Simulation summary

At the rVV10 level, trigonal SnPt2S4Se2 (space group #156) shows an elastic modulus C33 of 34.97 GPa, an elastic modulus C44 of 15.61 GPa and a Poisson's ratio (Hill) of 0.260.

At the hybrid DFT (HSE06) level, monoclinic Ba2Ca2SiGeTe8 (space group #6) shows a calculated direct gap E_g,dir of 1.401 eV.

At the r2SCAN+D3(BJ) level, trigonal HfZrPtS6 (space group #156) (remark: without LO-TO splitting) shows a highest-frequency Γ mode without LO–TO splitting of 360 cm-1.

According to DFT (PBEsol), orthorhombic CGeSi6 (space group #38) has a N(E) within ~0.2 eV of E_F of 0.125 states/eV per atom.

At the DFT (PBEsol) level, hexagonal Hf2ZnN (space group #194) (at 1.5 gigapascals) (remark: without LO-TO splitting) shows a highest-frequency Γ mode without LO–TO splitting of 563 cm-1.

According to r2SCAN+rVV10, orthorhombic boron nitride (BN) (space group #42) (under biaxial strain of +2% in the (010) plane) has a volume of 9.2 Å^3/atom. In the lab, unstrained BN (F-43m) shows a volume of 5.91 Å³/atom (diffraction).

According to optB88-vdW, tetragonal BaRh2GaAs (space group #107) (under biaxial strain of -1% in the (100) plane) has a volume of 21.6 Å^3/atom.

At the B3PW91 level, rhombohedral CsNaLiAs (space group #160) shows a calculated energy band gap of 0.99 eV.